{"compound": "Cr2Ta", "space_group": "P63/mmc", "system": "under 20 GPa", "method": "DFT (PBEsol)", "lattice constant a [Å]": 4.731, "lattice constant c [Å]": 7.793, "density [g/cm³]": 12.53, "mean distance to the nearest neighbour [Å]": 2.479, "shortest distance from Cr to its first shell of neighbours [Å]": 2.319, "longest distance from Cr to its first shell of neighbours [Å]": 2.412, "expt.": "Cr2Ta (C14, P63/mmc) at ambient pressure: density = 11.2 g/cm³; Cr2Ta (C14, P63/mmc) at ambient pressure: a = 4.92, c = 8.05 Å"}
{"compound": "Mo4S7Se", "space_group": "Cm", "system": "+1.5% uniaxial strain along [010]", "method": "r2SCAN+D3(BJ)", "lattice constant a [Å]": 25.40, "lattice constant b [Å]": 3.233, "lattice constant c [Å]": 5.493, "density [g/cm³]": 5.182, "mean distance to the nearest neighbour [Å]": 2.406, "shortest distance from S to its first shell of neighbours [Å]": 2.387}
{"compound": "barium dichloride (BaCl2)", "space_group": "P-3m1", "method": "r2SCAN+rVV10", "remark": "doubtful: it includes the strain energy of another functional's geometry", "formation energy [eV/atom]": -2.8, "expt.": "BaCl2 (Pnma): formation enthalpy = -855 kJ/mol (298 K)"}
{"compound": "fcc titanium", "method": "SCAN", "volume [Å³/atom]": 17, "expt.": "Ti (P63/mmc): volume = 17.66 Å³/atom (diffraction)"}